AgCuAl3 (space group P3m1); EAM (force field); cell volume per atom 17.2 Å3/atom
MnPdCoCu5 (space group Pmm2, no. 25); PW91; N(E) within ~0.2 eV of E_F 0.622 states/eV per atom; spin polarization near the Fermi level -48.43 %; largest local spin magnetic moment μ_spin 3.596 μ_B
La2Cr2Fe15 (space group R-3m, no. 166); DFT-PBE; largest local spin magnetic moment μ_spin 2.210 μ_B
PbTe, 2D sheet, keeping the SnTe lattice; DFT-PBEsol; theoretical energy gap 1.06 eV
Tl2SiBrI5 (space group I4mm, no. 107), keeping the Cs2SiBrI5 lattice; B3LYP; theoretical minimum vertical band gap 1.490 eV
MoSeTe, sheet; DFT-PBEsol; cell length a 3.305 angstrom; lattice constant b 5.999 angstrom; ⟨d_NN⟩ 2.615 angstrom; distance between the outermost atomic planes 4.178 angstrom; minimum distance from Se to its nearest neighbors 2.571 angstrom; maximum distance from Se to its first-shell neighbors 2.612 angstrom
rutile GeO2 (space group P42/mnm, no. 136); DFT-PBE; C33 475.7 GPa; C44 127.5 GPa; polycrystalline Poisson's ratio ν (Hill average) 0.234; v_L (polycrystal) 7.803 km/s; transverse elastic wave velocity in the polycrystal 4.600 km/s; Debye temperature from elastic constants 707.0 K [observed: C33 599.4 GPa (rutile structure, 298 K), C44 161.5 GPa (rutile structure, 298 K), Poisson's ratio 0.26 (tetragonal, isotropic average), longitudinal speed of sound 8.56 km/s (rutile, 298 K), transverse speed of sound 4.85 km/s (rutile, polycrystal), Debye temperature 870 K (tetragonal)]
Li2V3TeO8 (space group P63mc, no. 186); PBE+U; largest local spin magnetic moment μ_spin 1.620 μ_B
Ti3NiSi8 (space group Cmmm, no. 65), keeping the Co3NiSi8 lattice; DFT-PBE; N(E) within ~0.4 eV of E_F 0.480 states/eV per atom
GdScO3 (space group Pnma), +3% uniaxial strain along [100], other dimensions held; DFT-PBE; hole effective mass (harmonic mean over directions) 1.008 m0; largest local spin magnetic moment μ_spin 6.778 μ_B; energy difference ΔE with respect to the unstrained lattice 9.910 meV/atom; applied uniaxial stress (σ > 0 for tension) 8.504 GPa
Heusler MnPd2Sb (space group Fm-3m), +1.6% uniaxial strain along [001], other dimensions held; r2SCAN+rVV10; N(E) within ~0.2 eV of E_F 0.333 states/eV per atom; mean Fermi speed 6.659 10⁵ m/s; spin polarization near the Fermi level -8.00 %; largest local spin magnetic moment μ_spin 4.199 μ_B [observed: unstrained MnPd2Sb (Fm-3m): ordered moment 4.4 μB (for Mn, magnetic and neutron diffraction study)]
InGa3PAs3 (space group Pm, no. 6); DFT-PBEsol; cell length a 7.004 angstrom; lattice constant b 4.032 angstrom; cell parameter along the c axis 7.017 angstrom; volumetric mass density 5.154 g/cm³; ⟨d_NN⟩ 2.435 angstrom; lattice angle β of the conventional cell 109.5 degrees
In3Se2S (space group Cm, no. 8), +3% biaxial strain parallel to (001); SevenNet-0+D3(BJ) (machine-learned potential); energy difference ΔE with respect to the unstrained lattice 12.62 meV/atom; avg. in-plane stress (+ = tension) 2.193 GPa
NiSe (space group P63mc, no. 186); MS2; theoretical energy gap 0.00 eV
AuHgPb8 (space group C222, no. 21); DFT-PBE; cell volume per atom 31.1 Å3/atom
cubic Rb2MnF6; rVV10+U; magnetization M 0.33 μB per atom
La2Mn3AuSi4 (space group P-4m2, no. 115); DFT (LDA); cell length a 4.053 angstrom; cell parameter along the c axis 10.17 angstrom; volumetric mass density 7.471 g/cm³; ⟨d_NN⟩ 2.538 angstrom; minimum distance from Si to its nearest neighbors 2.330 angstrom; maximum distance from Si to its first-shell neighbors 2.563 angstrom
rock-salt CdO; rSCAN; cell volume per atom 13.0 Å3/atom [observed: volume 12.94 Å³/atom (diffraction)]
Hf2WMo3N6 (space group P3m1, no. 156), P = 2 GPa; PET-MAD-S 1.6 (machine-learned potential); cell volume per atom 10.6 Å3/atom
bulk Janus 3R-MoSSe, -3% biaxial strain in (0001), no Poisson relaxation; GW (G₀W₀@PBE); theoretical minimum vertical band gap 2.161 eV
wurtzite InN, -1.2% biaxial strain parallel to (0001); GFN1-xTB (tight binding); cell volume per atom 17.2 Å3/atom [observed: unstrained InN (P63mc): volume 15.39 Å³/atom (diffraction)]
MgZnSnO4 (space group Imma, no. 74); rigid-ion Morse (force field); bulk modulus B 146 GPa
Al4SbAs2P (space group P-42m, no. 111); DFT-PBE; electron band mass 0.17 m0
NaLaTi2O6 (space group P4/mmm, no. 123); vdW-DF-C09; ΔE_f -3.37 eV per atom